Task: estimate the PBE0@PBE result for the ZnMgO2 (11-20) surface (space group No. 166) (7.6 Å thick).
Answer: calculated smallest direct gap 3.245 eV
Experimentally, ZnMgO2 (alloy, P63mc) has a band gap of 4.5 eV (film).

Q: What does DFT (LDA) give for the hcp La (0001) surface (space group No. 194) (6.0 Å thick)?
A: The density of states within about 0.2 eV of the Fermi level is 1.561 states/eV per atom.

Q: What does PET-MAD-S 1.6 (machine-learned potential) give for a Ga_Sn center (next to 3 S and 3 Se) in Sn2Pb3S4Se (space group No. 8) (1 out of 6)?
A: The substitution energy is 0.2 eV.

Q: What does rSCAN give for the 2H-GaP (11-20) surface (5.7 Å thick)?
A: The ionization potential is 6.0 eV.
Experimentally, GaP (F-43m) has an ionisation energy of 6 eV (approximate).

Q: What does PET-OMat-S (machine-learned potential) give for TiZrN (space group No. 31) (remark: without LO-TO splitting)?
A: The highest zone-center phonon is 537 cm-1.

Q: What does r2SCAN+D4 give for a (100) slab of Al5P3As2 (roughly 8 Å in thickness, a {110} face of the cubic parent, outermost arsenic substituted with antimony)?
A: The electron affinity is 4.2 eV.

Task: estimate the DFT-PBEsol result for a neutral V_Al center in CaF2-type Al2Pt (supercell size: 48 atoms, chemical potential limit: Al-rich).
Answer: formation energy 2.6 eV

Task: estimate the DFT-PBE result for aragonite-type PbCO3.
Answer: volume 14 Å³/atom
When PbCO3 (Pnma) is measured, the volume is 13.50 Å³/atom (diffraction).

Task: estimate the DFT-PBEsol result for the NbHf2N3 (001) surface (space group No. 71) (9.5 Å thick).
Answer: mean distance to the nearest neighbour 2.168 Å, distance between the film's outermost nuclei 7.811 Å and shortest distance between two atoms 2.126 Å

Q: What does MACE-MPA-0 (machine-learned potential) give for a neutral V_Ge center (site 2 of 2) in 4H-Ge (space group No. 194) (pure-element reservoirs, 32-atom supercell)?
A: The formation energy is 2.0 eV.

Task: estimate the PET-OMAD-S (machine-learned potential) result for the Mo2W (001) surface (space group No. 69) (13.3 Å thick).
Answer: surface energy 3.0 J/m2

Q: What does DFT (LDA) give for the (11-20) surface of InGaNAs (space group R3m) (3.6 Å film)?
A: The surface energy is 0.1 J/m2.

Q: What does r2SCAN+rVV10 give for the In3AgNi (11-20) surface (space group No. 156) (7.0 Å thick)?
A: The work function is 4.3 eV.

Q: What does DFT (LDA) give for La2YScO6 (space group Cm)?
A: The formation energy is -3.7 eV/atom.

Q: What does HSEsol give for CeTh2O6 (space group No. 71)?
A: The calculated widest gap near the Fermi level is 3.569 eV and the calculated gap between filled and empty levels is 3.569 eV.

Q: What does DFT (LDA) give for a neutral V_Al center in AlGaO3 (space group No. 161) (pure-element reservoirs, 40-atom supercell) (remark: doubtful: it includes the strain energy of another functional's geometry)?
A: The formation energy is 13.2 eV.

Task: estimate the PET-MAD-S 1.6 (machine-learned potential) result for the Hg5SSe2Te2 (11-20) surface (space group No. 160) (4.5 Å thick).
Answer: surface energy 0.1 J/m2

Q: What does DFT-PBE give for Zn substituting for Pt in Ti2VPt (space group Fm-3m) (1 in 8) (remark: doubtful: it includes the strain energy of another functional's geometry)?
A: The substitution energy is 2.0 eV.

Q: What does DFT-PBE give for the beta-Co (111) surface (15.9 Å thick) (remark: doubtful)?
A: The calculated band gap is 0.0 eV.
When bulk Co (A1, Fm-3m) is measured, the band gap is 0 eV (metallic, no gap).

Task: estimate the DFT-PBEsol result for the (11-20) surface of Ba2PCl (space group R-3m) (4.6 Å film).
Answer: calculated band gap 1.3 eV

Task: estimate the PBE+SOC result for NaCl-type HfC.
Answer: density of states within about 0.2 eV of the Fermi level 0.134 states/eV per atom

Task: estimate the revPBE+D3(BJ) result for GaInCdO4 (space group No. 74).
Answer: electron effective mass 0.17 m_e

Q: What does HSE06@PBE give for Al3As2Sb (space group No. 8)?
A: The calculated widest gap near the Fermi level is 1.912 eV and the calculated gap between filled and empty levels is 1.912 eV.

Q: What does DFT-PBE give for AlIn2Sc2N5 (space group No. 44)?
A: The volume is 12 Å³/atom.

Task: estimate the GFN1-xTB (tight binding) result for a neutral V_Ti center in 1T-TiS2 (+3% biaxial strain in the (0001) plane, 27-atom supercell) (remark: doubtful: it relaxed to a cell whose proportions differ from the given one's by over 8%).
Answer: density of states within about 0.4 eV of the Fermi level 0.582 states/eV per atom

Q: What does SevenNet-0 (machine-learned potential) give for Ti2LaKO6 (space group No. 121)?
A: The lowest optical phonon at the zone centre (negative if imaginary) is -145.9 cm⁻¹.

Task: estimate the DFT (LDA) result for GaTeCl (space group No. 58).
Answer: hole mass (harmonic mean over directions) 0.357 m_e

Task: estimate the r2SCAN+D3(BJ) result for a sheet of WSeTe (space group P63mc) (2 layers).
Answer: mean distance to the nearest neighbour 2.602 Å, height between the outermost atoms 10.29 Å and mean spacing of the layers 6.824 Å

Task: estimate the DFT (r2SCAN) result for a (100) slab of Ru2GeSi (roughly 10 Å in thickness, outermost Ge sites occupied by Pd).
Answer: work function 4.6 eV

Q: What does DFT-PBE give for the NbYO4 (100) surface (space group No. 4) (15.3 Å thick)?
A: The electron affinity is 4.3 eV.

Q: What does DFT-PBEsol give for the Rh2WTi (110) surface (space group No. 123) (3.9 Å thick)?
A: The work function is 4.4 eV.

Q: What does PET-OMAD-S (machine-learned potential) give for AgLiS (space group F-43m)?
A: The shear modulus (Hill average) is 17.94 GPa, the Young's modulus (Hill average) is 48.57 GPa, the elastic constant C11 is 77.40 GPa, the elastic constant C12 is 44.15 GPa, the elastic constant C44 is 18.87 GPa and the Poisson's ratio (Hill average) is 0.353.